Crystal	Space group	System	Method	Remark	Average volume per atom [Å^3/atom]	measured
Hf₄AuAgAl₆	C2/m	(001) in-plane biaxial strain of +2%	DFT-PBEsol	-	17.5	-
GeSiO₄	P4̄2₁m	(001) in-plane biaxial strain of -1.2%	rigid-ion Morse (force field)	-	8.7	-
cubic HfO₂	-	-	DFT-PBE	-	11.0	volume 11.15 Å³/atom (diffraction)
CdHgS₂	P4̄m2	uniaxial [110] strain of -2%	DFT-PBEsol	-	25.1	-
CaPbSn₂O₆	Amm2	-	DFT-PBE	-	13.6	-
WMoC	Pna21	-	PET-OMat-S (machine-learned potential)	-	12.6	-
tetragonal BaTiO3	P4mm	-	rigid-ion Morse (force field)	doubtful	12.8	volume 12.86 Å³/atom (diffraction)
YScN₂	P3m1	(0001) in-plane biaxial strain of +1%	DFT-PBEsol	-	12.9	-
theta-CuGa₂	-	(001) in-plane biaxial strain of +3%	DFT (LDA)	-	15.3	unstrained CuGa2 (P4/mmm): volume 15.59 Å³/atom (diffraction)
In2GaAs3	Imm2	-	DFT-r2SCAN	-	26.5	-
NaMgAs	P4/nmm	-	DFT-PBE	-	23.4	volume 23.26 Å³/atom (diffraction)
MnCoPd2	Pmmm	-	AM05	-	13.3	-
GeSn₂	I4̄m2	-	DFT-PBEsol	-	30.8	-
Na₂NiO₂	Immm	uniaxial [100] strain of +2%	DFT (LDA)	-	11.8	unstrained Na2NiO2 (Cmc21): volume 11.84 Å³/atom (diffraction)
HfZr	Cmmm	-	r2SCAN+rVV10	-	22.3	-
PtNiGeSi	Pmn2₁	uniaxial [010] strain of -1.5%	PET-OMat-S (machine-learned potential)	-	14.6	-
Pd₂TeSeS₂	Pc	uniaxial [001] strain of +3.6%	DFT-PBEsol	doubtful: it relaxed to a cell whose proportions differ from the given one's by over 8%	21.6	-
B2 LaMg	-	-	RPBE	-	32.2	volume 31.17 Å³/atom (diffraction)
PdNi₃Si₄	Pm	uniaxial [001] strain of +3.6%	DFT-r2SCAN	-	12.8	-
Sc₄AlN₅	R3̄m	-	MACE-MPA-0+D3(BJ) (machine-learned potential)	-	10.6	-
ZrTiO₄	I4̄m2	-	DFT-PBE	-	13.1	-
Ca₂Ni₂ZnPb₆	Cmcm	-	DFT-PBE	-	26.5	-
IrPtNi₂Si₄	Pm	uniaxial [001] strain of -1%	DFT-r2SCAN	-	13.4	-
IrPtCu₆	P6̄m2	-	DFT-PBEsol	-	12.3	-
In5Ga2SbAs6	R3m	-	DFT-PBEsol	-	27.5	-
akimotoite (MgSiO3)	R-3	-3% biaxial strain in the (0001) plane	rigid-ion Morse (force field)	-	8.8	unstrained MgSiO3 (R-3): volume 8.75 Å³/atom (diffraction)
baddeleyite-type TiO₂	P2₁/c	under 4 GPa pressure	PET-MAD-S 1.6 (machine-learned potential)	-	9.5	TiO2 (P21/c) at ambient pressure: volume 8.68 Å³/atom (diffraction)
CeMg	Pm3̄m	-	MS2	-	26.8	volume 29.61 Å³/atom (diffraction)
L12 MnPt₃	Pm3̄m	-	AM05	-	14.4	volume 14.80 Å³/atom (diffraction)
Zr₆AlSiC₄	P6̄m2	-	DFT-PBE	-	15.6	-
CdSe	Fm-3m	-	PET-OMat-S (machine-learned potential)	-	23.7	CdSe (P63mc): volume 28.05 Å³/atom (diffraction)
Ti₂SiGe	Pmmm	-	DFT-PBE	-	15.5	-